First-principles data

MAX-phase Mo$_{2}$GaC, platinum incorporated on the molybdenum sublattice, 1 in 16 / r2SCAN / energy of substitution: 0.84 eV
wurtzite AlAs, (11$\bar{2}$0) slab, 6.0 Å film / HSE06@PBE / electron affinity: 4.14 eV; vs experiment: AlAs (F-43m): electron affinity = 3.5 eV (300 K)
SrCuP in P-6m2, (11-20) surface, 18.2 Å film / r2SCAN / mean distance to the closest neighbouring atom: 2.559 angstrom / z$_{max}$ − z$_{min}$ of the slab's atomic positions: 16.49 angstrom / minimum atomic pair distance r$_{min}$: 2.215 angstrom
SrAuIn in Pnma, #62, (010) slab, 7.1 Å film / HSE06 / DOS within ~0.2 eV of E$_{F}$: 0.619 states/eV per atom
ordered Mg$_{2.5}$Zn$_{0.5}$Cu$_{2}$ in P4/mmm, #123, (101) slab, 9.2 Å film / r2SCAN / E$_{surf}$: 1.24 J/m²
alpha-TeO$_{2}$, rhenium incorporated on the tellurium sublattice, 1 in 8 / B3LYP / calculated largest energy gap near the Fermi level: 2.711 eV / calculated occupied-unoccupied gap: 2.711 eV / total magnetic moment per cell: 3 μ_B; vs experiment: undoped TeO2 (α, P41212): optical gap = 3.75 eV
ZrAuGa$_{2}$ in P4/mmm, #123, neutral zirconium antisite on the gold site, 32-atom cell, from the pure elements / PET-OMat-S (machine-learned potential) / defect formation enthalpy ΔH$_{f}$: 0.75 eV
SnGeS$_{3}$ in P2$_{1}$/c, #14 / HSE12s / calculated VBM–CBM gap: 2.19 eV; vs experiment: band gap = 2.23 eV
O1-NiO$_{2}$, zirconium incorporated on the nickel sublattice, 1 in 9 / HSE06+D3(BJ) / calculated largest energy gap near the Fermi level: 2.278 eV / calculated occupied-unoccupied gap: 2.278 eV
Sc$_{2}$IrAg in Fm$\bar{3}$m, #225, (110) slab, 6.9 Å film / HSE06 / DOS within ~0.2 eV of E$_{F}$: 0.668 states/eV per atom
SrO$_{2}$ in Immm, #71, (001) slab, 9.7 Å film / TASK (remark: doubtful) / calculated VBM–CBM gap: 3.11 eV
Sr4Ca3Au2 in C2/m, (010) surface, 8.3 Å film / PBEsol / vacuum work function: 2.64 eV